Computed values

LBO (LBO) by BLYP => computed band gap E_g 6.37 eV [expt.: band gap = 7.78 eV (298 K, direct)]
ThSi2 (P6/mmm) by HSE06, corrected for spin-orbit coupling => ΔE_f -0.65 eV atom⁻¹ [expt.: formation enthalpy = -174.1 kJ/mol (hexagonal, 298 K)]
brownmillerite-type Sr₂Co₂O₅ (Ima2, orthorhombic) by PBE => ΔE_f -1.80 eV atom⁻¹
CsNbB2O6 (Pmn21) by r2SCANh => computed minimum vertical gap between the valence and conduction bands 4.93 eV
YbAgGe (P6̄2m, hexagonal) by PBE+D3 => ΔE_f -0.55 eV atom⁻¹
EuIrGe₃ (I4mm, tetragonal) by LDA => μ_spin(Eu) 6.65 Bohr magnetons
rutile stannic oxide (P4₂/mnm, tetragonal) by r2SCAN+D4 => elastic stiffness coefficient c33 443 GPa, elastic stiffness coefficient c44 101 GPa, elastic stiffness coefficient c66 209 GPa [expt.: C33 = 449.6 GPa (single crystal), C44 = 103.1 GPa (single crystal, 300 K), C66 = 207.4 GPa (single crystal)]
wulfenite (PbMoO4) (I41/a) by r2SCAN (remark: the highest polar mode's) => transverse optical phonon frequency at the Γ point 769 cm⁻¹
CsYZnSe₃ (Cmcm, orthorhombic) by BEEF-vdW => ΔE_f -1.46 eV atom⁻¹
fluorite-type strontium difluoride by PBE0 => transverse optical phonon frequency at the Γ point 208 cm⁻¹ [expt.: zone-centre TO phonon = 217 cm⁻¹ (fluorite, infrared-active F1u mode)]
NaB15 (Imma) by PBE => ΔE_f -0.05 eV atom⁻¹
wurtzite ZnS (P63mc) by r2SCANh => electronic part of the relative permittivity (ε_el) 5.15 [expt.: ZnS (phase not stated): electronic permittivity = 5.14 (298 K)]
TaCl₃ (tantalum(III) chloride) (C2/m, monoclinic) by revPBE (remark: it relaxed far from the starting structure) => cell length a 6.382 Å, b lattice parameter 10.024 Å, c-axis lattice parameter 8.287 Å, β 96.67 °
CaTiSiO₅ (calcium titanosilicate) (C2/c, monoclinic) by PBE+D3 => cell volume per atom 11.6 Å³/atom [expt.: volume = 11.45 Å³/atom (diffraction)]
UN (Fm-3m) by BEEF-vdW => cell volume per atom 14.8 Å³/atom [expt.: volume = 14.56 Å³/atom (diffraction)]
YNiAl₂ (Cmcm, orthorhombic) by LDA => ΔE_f -0.68 eV atom⁻¹
cubic yttrium(III) oxide by vdW-DF-cx => ΔE_f -3.72 eV atom⁻¹ [expt.: formation enthalpy = -1905.3 kJ/mol (298 K)]
Ti₄Ni₂O (Fd3̄m, cubic) by vdW-DF-cx => isotropic modulus of rigidity 69.9 GPa, polycrystalline elastic modulus E 186 GPa, isotropic Poisson ratio ν 0.331, elastic stiffness coefficient c11 276 GPa, elastic stiffness coefficient c12 138 GPa, elastic stiffness coefficient c13 138 GPa [expt.: Ti4Ni2O (phase not stated): Young's modulus = 261.9 GPa (reaction phase in brazed joint, nanoindentation)]
zincblende aluminium phosphide by HSEsol => incompressibility 93 GPa [expt.: bulk modulus = 95 GPa]
Li₂EuGeS₄ (I4̄2m, tetragonal) by r2SCANh => computed minimum vertical gap between the valence and conduction bands 1.47 eV
YCu₂ (Imma, orthorhombic) by PBE => elastic stiffness coefficient c33 120 GPa, elastic stiffness coefficient c44 15.2 GPa, elastic stiffness coefficient c66 16.0 GPa
SbSeI (antimony selenide iodide) (Pnma, orthorhombic) by BEEF-vdW (remark: without LO-TO splitting) => highest phonon wavenumber at q = 0 (without LO–TO splitting) 210 cm⁻¹ [expt.: SbSeI (Pnma): highest zone-centre phonon = 206 cm⁻¹ (film, Raman scattering)]
Heusler Co2MnSi (Fm-3m) by revPBE => cell volume per atom 11.3 Å³/atom [expt.: volume = 11.09 Å³/atom (diffraction)]
FeCr₂O₄ (iron(II) chromite) (Fd3̄m, cubic) by PBE => cell volume per atom 10.5 Å³/atom [expt.: volume = 10.50 Å³/atom (diffraction)]